trigonal antimony triiodide, +3% biaxial strain in the (0001) plane
functional: PBE+D3(BJ)
lattice strain perpendicular to the (0001) planes: -1.855 %

tetragonal Mn6SnGeC2 in P4/mmm, #123
functional: PBE
magnetization M: 0.7 μ_B/atom
expt.: MnSn0.166667Ge0.166667C0.333333 (alloy, Pm-3m): saturation moment per atom 0.144 μB (1.8 K, isothermal magnetization M(H))

trigonal sulfur (S) in P3221, #154, -1.5% uniaxial strain along [1-100]
functional: r2SCAN+D3(BJ)
computed minimum direct band gap: 2.290 eV

orthorhombic Al4P2BiSb in Pmm2, #25, +2.4% uniaxial strain along [010]
functional: PBE+D3(BJ)
volume: 25 A^3/atom